Calculated properties

| Formula | Space group | System | Method | Remark | Result | observed |
|---|---|---|---|---|---|---|
| ordered Zr0.5Ti0.5Te2 | No. 10 | - | MS1 | - | electronic density of states near the Fermi level (within about 0.4 eV) 0.373 states/eV per atom | - |
| gallium aluminum oxide (GaAlO3) | No. 8 | Hg_Ga defect (site 2 of 3), 1 of 9 replaced | DFT-r2SCAN | - | calculated widest DOS gap near the Fermi level EF 2.359 eV; calculated energy gap between occupied and unoccupied states 0.456 eV | GaAlO3 (alloy, R-3c): band gap = 6.45 eV (film, XPS energy-loss onset) |
| CMo6N3Ti2 | No. 5 | neutral V_N defect (next to 6 Mo), supercell of 36 atoms | DFT-r2SCAN | - | avg. 1NN radial relaxation around the defect (+ outward, − inward) -0.085 Å; maximum host-atom displacement 0.301 Å | - |
| Sc4AgCu2Zn | R-3m | neutral Zn vacancy, 32-atom cell, from the pure elements | DFT-HSE06 | doubtful: it includes the strain energy of another functional's geometry | E_f 1.48 eV | - |
| intermetallic Ni4CuAl5 | No. 123 | (1 0 1) slab, 8.5 Å thick film | BEEF-vdW | doubtful: it includes the strain energy of another functional's geometry | surface energy 2.16 J/m² | - |
| lanthanum nickel silicide (La3Ni4Si2) | No. 12 | (0 1 0) slab, 8.0 Å thick film | DFT-r2SCAN | - | electronic density of states near the Fermi level (within about 0.2 eV) 0.841 states/eV per atom | - |
| intermetallic La2Ni2Ga | No. 127 | (1 0 0) slab, 3.6 Å thick film | r2SCAN+rVV10 | - | E_vac − EF 2.43 eV | - |
| AuKRbSb | Ama2 | neutral Rb on the K site, 32-atom supercell | HISS | - | calculated widest DOS gap near the Fermi level EF 1.668 eV; calculated energy gap between occupied and unoccupied states 1.668 eV | - |
| Y2Ir3PtSi4 | C222 | As substituting for Si (site 3 of 3), 1 in 12 | DFT-PBEsol | - | electronic density of states near the Fermi level (within about 0.4 eV) 0.454 states/eV per atom | - |
| scandium indium aluminum nitride (ScIn2Al2N5) | No. 8 | neutral V_In defect (site 1 of 2), supercell of 30 atoms | DFT (LDA) | - | calculated widest DOS gap near the Fermi level EF 2.166 eV; calculated energy gap between occupied and unoccupied states 0.000 eV | - |
| B1 MgSe | - | Te_Se defect, 1 of 27 replaced | DFT-r2SCAN | - | a-axis length 5.492 Å; average nearest-neighbor distance at the 6-coordinate dopant site 2.850 Å; relative change in volume per atom 1.077 % | - |
| Ca2Ir3ZnGa4 | P-4m2 | Cd substituting for Ga (site 2 of 3), 1 in 16 | vdW-DF | doubtful: it includes the strain energy of another functional's geometry | substitution energy E_sub 1.00 eV | - |
| ordered SnS1.75Te0.25 | No. 6 | neutral S_Sn defect (site 1 of 4), 24-atom host supercell, chemical potentials taken from the elemental phases | HSE06+D3(BJ) | doubtful: it includes the strain energy of another functional's geometry | E_f 2.71 eV | - |
| ClPZn2 | No. 122 | - | DFT-r2SCAN | - | compression modulus 50 GPa | - |
| vanadium tantalum niobium carbide (VTa2NbC4) | No. 119 | - | HSEsol | - | electronic density of states near the Fermi level (within about 0.4 eV) 0.348 states/eV per atom | - |
| CaClCs2I3 | No. 71 | (0 1 0) slab, 15.1 Å thick film | vdW-DF-C09 | - | IP 5.15 eV | - |
| Ba3LaFe2O9 | P-3m1 | neutral Ba vacancy (9-fold site), 30-atom cell | MS0 | - | electronic density of states near the Fermi level (within about 0.4 eV) 0.143 states/eV per atom; spin polarization near EF -76.60 %; total magnetic moment per cell 12 μ_B; maximum local spin moment 2.375 μ_B | - |
| intermetallic PdZn5 | No. 65 | - | N12 | doubtful: it includes the strain energy of another functional's geometry | ΔEf -0.23 eV atom⁻¹ | - |
| MoNbSe3Te | No. 31 | - | rVV10 | - | ΔEf -0.56 eV atom⁻¹ | - |
| zirconium palladium antimonide (ZrPd2Sb) | No. 194 | (10-10) slab, 11.5 Å thick film | DFT-HSE06 | - | E_vac − EF 3.79 eV | - |
| HIOSr | No. 186 | (11-20) slab, 6.3 Å thick film | DFT-r2SCAN | - | IP 6.06 eV | - |
| intermetallic Ag9Cu | No. 83 | - | r2SCAN+SOC | doubtful: it includes the strain energy of another functional's geometry | ΔEf 0.04 eV atom⁻¹ | - |
| AgCa2CuLa2Pd2 | No. 8 | - | HISS | - | calculated band gap 0.00 eV | - |
| ScMnGe | P4/nmm | - | DFT (LDA) | - | magnetic moment per atom 0.74 μB per atom | - |